## ScInN2 in P3m1
PET-MAD-S 1.6 (machine-learned potential) results
Hill shear modulus: 121.1 GPa
Young's modulus (Voigt–Reuss–Hill average): 301.4 GPa
elastic stiffness c11: 386.5 GPa
elastic stiffness c12: 110.9 GPa
elastic stiffness c13: 95.92 GPa
elastic stiffness c33: 387.3 GPa

## zincblende GaSb, P = 4 GPa
DFT (PBEsol) results
Hill shear modulus: 33.22 GPa
Young's modulus (Voigt–Reuss–Hill average): 86.16 GPa
elastic stiffness c11: 100.6 GPa
elastic stiffness c12: 55.73 GPa
elastic stiffness c44: 43.22 GPa
experiment: GaSb (F-43m) at ambient pressure: shear modulus 34.2 GPa (isotropic average of measured elastic constants), C11 88.87 GPa (single crystal, 293 K, ultrasonic), C44 43.16 GPa (single crystal, 298 K); GaSb (ZnS type, F-43m) at ambient pressure: C12 40.4 GPa (single crystal, adiabatic); GaSb (cubic, F-43m) at ambient pressure: Young's modulus 76 GPa (298 K)

## ZrNb3WC5 in R3m
PET-MAD-S 1.6 (machine-learned potential) results
Hill shear modulus: 158.4 GPa
Young's modulus (Voigt–Reuss–Hill average): 399.9 GPa
elastic stiffness c11: 486.0 GPa
elastic stiffness c12: 176.2 GPa
elastic stiffness c13: 189.7 GPa
elastic stiffness c33: 439.1 GPa

## In4GaAsSb4 in R-3m
PET-OMat-S (machine-learned potential) results
Hill shear modulus: 14.28 GPa
Young's modulus (Voigt–Reuss–Hill average): 39.00 GPa
elastic stiffness c11: 68.26 GPa
elastic stiffness c12: 29.85 GPa
elastic stiffness c13: 43.64 GPa
elastic stiffness c33: 66.67 GPa

## Ga3SbAs2 in I-4m2
PET-OMat-S (machine-learned potential) results
Hill shear modulus: 33.23 GPa
Young's modulus (Voigt–Reuss–Hill average): 82.49 GPa
elastic stiffness c11: 102.6 GPa
elastic stiffness c12: 19.64 GPa
elastic stiffness c13: 37.94 GPa
elastic stiffness c33: 81.82 GPa

## Y6GaAlC2 in P4/mmm
PET-OMat-S (machine-learned potential) results
Hill shear modulus: 64.50 GPa
Young's modulus (Voigt–Reuss–Hill average): 151.3 GPa
elastic stiffness c11: 173.5 GPa
elastic stiffness c12: 28.71 GPa
elastic stiffness c13: 28.58 GPa
elastic stiffness c33: 174.0 GPa

## PbZrO3 in Pm-3m, same cell size and shape as PbTiO3
DFT (PBE) results
Hill shear modulus: 111.6 GPa
Young's modulus (Voigt–Reuss–Hill average): 297.8 GPa
elastic stiffness c11: 571.1 GPa
elastic stiffness c12: 163.0 GPa
elastic stiffness c44: 72.73 GPa
experiment: unstrained PbZrO3 (cubic perovskite, Pm-3m): C11 180.3 GPa (single crystal, paraelectric phase, softened close to the antiferroelectric transition temperature, Brillouin light scattering), C44 71.3 GPa (single crystal, paraelectric phase, about 151 K above the antiferroelectric transition, Brillouin light scattering)

## TiNiSi2 in P4/mmm
MACE-MPA-0 (machine-learned potential) results
Hill shear modulus: 65.40 GPa
Young's modulus (Voigt–Reuss–Hill average): 175.7 GPa
elastic stiffness c11: 247.1 GPa
elastic stiffness c12: 164.3 GPa
elastic stiffness c13: 148.4 GPa
elastic stiffness c33: 268.9 GPa

## B2 MgAg in Pm-3m
PET-OMat-S (machine-learned potential) results
Hill shear modulus: 28.20 GPa
Young's modulus (Voigt–Reuss–Hill average): 73.50 GPa
elastic stiffness c11: 79.41 GPa
elastic stiffness c12: 53.61 GPa
elastic stiffness c44: 47.26 GPa
Poisson's ratio (Voigt–Reuss–Hill average): 0.303
experiment: C11 84 GPa (B2, single crystal, 298 K), C12 56.35 GPa (beta', single crystal, 300 K), C44 49.4 GPa (beta', single crystal, 200 K)

## Sc2AlN3 in Immm
DFT (PBEsol) results
Hill shear modulus: 159.3 GPa
Young's modulus (Voigt–Reuss–Hill average): 385.7 GPa

## Ti5SnP6 in C2/m
SevenNet-0 (machine-learned potential) results
Hill shear modulus: 46.98 GPa
Young's modulus (Voigt–Reuss–Hill average): 121.8 GPa

## B2NP in P-4m2
MACE-MPA-0 (machine-learned potential) results
remark: doubtful: it relaxed to a cell whose proportions differ from the given one's by over 8%
Hill shear modulus: 90.52 GPa
Young's modulus (Voigt–Reuss–Hill average): 230.2 GPa
elastic stiffness c11: 244.9 GPa
elastic stiffness c12: 58.36 GPa
elastic stiffness c13: 177.3 GPa
elastic stiffness c33: 378.7 GPa

## CeAsO in P4/nmm
MACE-MPA-0 (machine-learned potential) results
Hill shear modulus: 60.55 GPa
Young's modulus (Voigt–Reuss–Hill average): 147.8 GPa
elastic stiffness c11: 173.4 GPa
elastic stiffness c12: 42.90 GPa
elastic stiffness c13: 36.84 GPa
elastic stiffness c33: 214.3 GPa

## TaNbRu6 in P4/mmm
PET-MAD-S 1.6 (machine-learned potential) results
Hill shear modulus: 85.98 GPa
Young's modulus (Voigt–Reuss–Hill average): 230.5 GPa
elastic stiffness c11: 290.9 GPa
elastic stiffness c12: 215.6 GPa
elastic stiffness c13: 216.1 GPa
elastic stiffness c33: 290.2 GPa

## NbRu3Al2 in P-3m1
PET-OMat-S (machine-learned potential) results
Hill shear modulus: 103.0 GPa
Young's modulus (Voigt–Reuss–Hill average): 266.4 GPa
elastic stiffness c11: 352.2 GPa
elastic stiffness c12: 147.1 GPa
elastic stiffness c13: 147.0 GPa
elastic stiffness c33: 349.7 GPa

## SbAlSe2Te in R3m
SevenNet-l3i5+D3(BJ) (machine-learned potential) results
Hill shear modulus: 13.94 GPa
Young's modulus (Voigt–Reuss–Hill average): 37.06 GPa
elastic stiffness c11: 57.46 GPa
elastic stiffness c12: 37.12 GPa
elastic stiffness c13: 24.75 GPa
elastic stiffness c33: 44.54 GPa

## cubic perovskite CsSnCl3
r2SCAN meta-GGA results
Hill shear modulus: 11.03 GPa
Young's modulus (Voigt–Reuss–Hill average): 29.00 GPa
elastic stiffness c11: 58.09 GPa
elastic stiffness c12: 10.19 GPa
elastic stiffness c44: 6.17 GPa

## PdCoTe2Se2 in P2/m
PET-OMat-S (machine-learned potential) results
Hill shear modulus: 16.14 GPa
Young's modulus (Voigt–Reuss–Hill average): 43.13 GPa

## SiGe in Pmna
GFN1-xTB (tight binding) results
Hill shear modulus: 39.47 GPa
Young's modulus (Voigt–Reuss–Hill average): 101.4 GPa

## HfMoN2 in P-6m2
PET-OMAD-S (machine-learned potential) results
Hill shear modulus: 71.56 GPa
Young's modulus (Voigt–Reuss–Hill average): 195.3 GPa
elastic stiffness c11: 338.1 GPa
elastic stiffness c12: 240.0 GPa
elastic stiffness c13: 119.0 GPa
elastic stiffness c33: 533.8 GPa

## Mn3CoCu2Al6 in P4/mmm
SevenNet-0 (machine-learned potential) results
Hill shear modulus: 52.06 GPa
Young's modulus (Voigt–Reuss–Hill average): 137.8 GPa
elastic stiffness c11: 203.6 GPa
elastic stiffness c12: 96.76 GPa
elastic stiffness c13: 116.4 GPa
elastic stiffness c33: 132.6 GPa

## W2GeSi3 in Cm
MACE-MPA-0 (machine-learned potential) results
Hill shear modulus: 179.3 GPa
Young's modulus (Voigt–Reuss–Hill average): 441.2 GPa

## Zn3SeTe2 in C2221
Stillinger-Weber (force field) results
Hill shear modulus: 27.96 GPa
Young's modulus (Voigt–Reuss–Hill average): 73.85 GPa
maximum zone-centre vibrational frequency of the computational cell: 310.2 1/cm
energy difference ΔE with respect to the I-4m2 ordered configuration: -6.070 meV/atom

## Cs5RbI6 in P-3m1
SevenNet-0 (machine-learned potential) results
Hill shear modulus: 2.55 GPa
Young's modulus (Voigt–Reuss–Hill average): 7.05 GPa
elastic stiffness c11: 13.72 GPa
elastic stiffness c12: 6.43 GPa
elastic stiffness c13: 9.68 GPa
elastic stiffness c33: 10.78 GPa